Computed values

Task: estimate the GFN1-xTB (tight binding) result for ordered Si0.25Ge0.75 (R3m) (+3% biaxial strain in (0001), no Poisson relaxation) (remark: without LO-TO splitting).
Answer: highest phonon wavenumber at q = 0 (without LO–TO splitting) 293 1/cm

Q: What does hybrid DFT (HSE06) give for cadmium zinc selenide (Cd3Zn4Se7) (R3m)?
A: The ΔEf is -0.81 eV atom⁻¹.

Q: What does DFT (PBEsol) give for Ga5N3As2 (R3m) (+2% (10-10) biaxial strain)?
A: The strain-induced change in total energy is 8.692 meV per atom and the mean in-plane stress (negative in compression) is 4.418 GPa.

Task: estimate the DFT (r2SCAN) result for lanthanum copper silicide (LaCuSi3) (I4mm).
Answer: DOS within ~0.2 eV of EF 0.380 states/eV per atom

Q: What does DFT (r2SCAN) give for PdGaSn intermetallic (F-43m)?
A: The volume is 19.9 Å³ per atom.

Q: What does DFT (PBEsol) give for calcium copper germanide (CaCuGe) (P-6m2) (remark: doubtful)?
A: The DOS within ~0.2 eV of EF is 0.369 states/eV per atom and the average Fermi velocity is 6.137 10⁵ m/s.

Task: estimate the r2SCANh result for AgAlS2 (P-4m2).
Answer: calculated band-gap energy 2.75 eV
In experiments on AgAlS2 (chalcopyrite, I-42d), the band gap is 3.13 eV.

Q: What does DFT (r2SCAN) give for vanadium molybdenum oxide (V2MoO8) (Cmm2) (-1% strain applied along the [100] axis) (remark: doubtful: two programs disagree under PBEsol)?
A: The lattice parameter c is 4.175 Å.
As measured, V2MoO8 (Cmm2) has a = 3.62, b = 19.4, c = 4.13 Å (diffraction, on the paper's own axes).

Task: estimate the PET-OMat-S (machine-learned potential) result for yttrium lutetium sulfide (YLu3S8) (P1).
Answer: volume 22.1 Å³ per atom

Q: What does hybrid DFT (HSE06) give for CeIr intermetallic (P63/mmc) (remark: without LO-TO splitting)?
A: The highest phonon wavenumber at q = 0 (without LO–TO splitting) is 181 1/cm.

Task: estimate the PET-MAD-S 1.6 (machine-learned potential) result for ordered Cs1.5K0.5AuAs0.5P0.5 (Pm).
Answer: ΔEf -0.58 eV atom⁻¹

Q: What does PET-OMAD-S (machine-learned potential) give for Sn4STe3 (R-3m) (+2% uniaxial strain along [11-20])?
A: The volume is 29.1 Å³ per atom.